Computed values

[GGA-PBEsol] HgZn5Te6 (space group Cm), (010) surface, 13.0 Å film: γ_surf = 0.33 J m-2
[DFT-LDA] MoSeTe (space group Pnma, #62), free-standing 2D crystal, 1L: IP = 5.25 eV
[vdW-DF-C09] LaTe3 (space group Cmcm): theoretical VBM–CBM gap = 0.00 eV [measured: band gap = 0 eV (a metal, no gap)]
[GGA-PBE] PdNi (space group Pmmn), (001) surface, 5.4 Å film: average nearest-neighbor distance = 2.516 Å, vertical distance between the film's topmost and bottommost nuclei = 3.831 Å, shortest interatomic contact = 2.516 Å
[GGA-PBEsol] MgZr3 (space group Pm-3m, #221) (remark: doubtful): average v_F = 2.313 10⁵ m/s
[GGA-PBE] FeCo2Pt(110) surface (space group Pmmm, #47), 4.2 Å thin film: N(E) within ~0.2 eV of E_F = 1.015 states/eV per atom, spin polarization near the Fermi level = -55.42 %, maximum site-projected spin moment = 2.729 μ_B
[GGA-PBEsol] CaMgSi (space group Pnma), (010) surface, 8.8 Å film: electron affinity (EA) = 3.04 eV
[SevenNet-0 (machine-learned potential)] NiZnInSb (space group P3m1), (11-20) surface, 8.5 Å film: γ_surf = 0.54 J m-2
[PBE+D3(BJ)] black As: theoretical VBM–CBM gap = 0.00 eV [measured: band gap = 0.3 eV (orthorhombic, approximate, electrical gap, conductivity vs temperature)]
[GGA-PBE] Mo2Fe(001) surface (space group Fmmm, #69), 19.3 Å thin film (remark: doubtful): γ_surf = 2.91 J m-2
[SCAN] half-Heusler TaFeSb(110) surface, 14.7 Å thin film (remark: doubtful: it includes the strain energy of another functional's geometry): γ_surf = 2.36 J m-2
[GGA-PBEsol] Y2Sc2Si3(11-20) surface (space group P-6m2, #187), 11.8 Å thin film: average nearest-neighbor distance = 2.634 Å, vertical distance between the film's topmost and bottommost nuclei = 10.27 Å, shortest interatomic contact = 2.494 Å
[HSE] α-quartz SiO2 (space group P3221), (0001) surface, 7.3 Å film: theoretical VBM–CBM gap = 5.15 eV [measured: bulk SiO2 (quartz, P3121): band gap = 9.0 eV (approximate)]
[GGA-PBE] AlFe2Co3 (space group P-3m1, #164): net spin moment = 1.61 μ_B/atom
[vdW-DF-cx] NiCu2 (space group Immm), (010) surface, 3.5 Å film (remark: doubtful: it includes the strain energy of another functional's geometry): γ_surf = 2.55 J m-2
[GGA-PBE] InGaPAs (space group R3m, #160), neutral P antisite on the Ga site (P_Ga), 28-atom cell, chemical potentials of the pure elements: E_form = 2.23 eV
[AM05] BiRuO3 (space group R3c) (remark: doubtful): N(E) within ~0.4 eV of E_F = 0.620 states/eV per atom
[GGA-PBE] PbSiGe2 (space group I-42d, #122): N(E) within ~0.4 eV of E_F = 0.101 states/eV per atom
[GGA-PBEsol] ordered Sn0.125Ge0.875 (space group R3m, #160): a = 4.097 Å, length of lattice vector c = 40.23 Å
[GGA-PBEsol] InPS4 (space group I-4), neutral In vacancy, 30-atom cell, from the pure elements: E_form = 3.88 eV
[GGA-PBEsol] AgTaS3 (space group Pnma, #62), Ca dopant on an Ag site (Ca_Ag), with 12.5% calcium: a = 9.956 Å, unit cell dimension b = 3.474 Å, length of lattice vector c = 12.82 Å, average distance from the dopant site to its 4 nearest neighbors = 2.731 Å, relative change in volume per atom = 2.788 %
[HSEsol] 2H-ZnSe(10-10) surface, 10.3 Å thin film: theoretical min. direct gap = 2.756 eV [measured: bulk ZnSe (wurtzite, P63mc): band gap = 2.8 eV (300 K, direct)]
[PBEsol+D3(BJ)] Cd6TeS3Se2 (space group Cm, #8), neutral Cd-site vacancy (V_Cd) (site 6 of 6), 36 atoms per supercell: theoretical largest gap near E_F = 0.729 eV, theoretical HOMO-LUMO gap = 0.000 eV
[PBE+D3(BJ)] NbW3Se8 (space group Pmm2, #25), neutral Se-site vacancy (V_Se) (site 2 of 4), 24 atoms per supercell (remark: doubtful): N(E) within ~0.4 eV of E_F = 0.197 states/eV per atom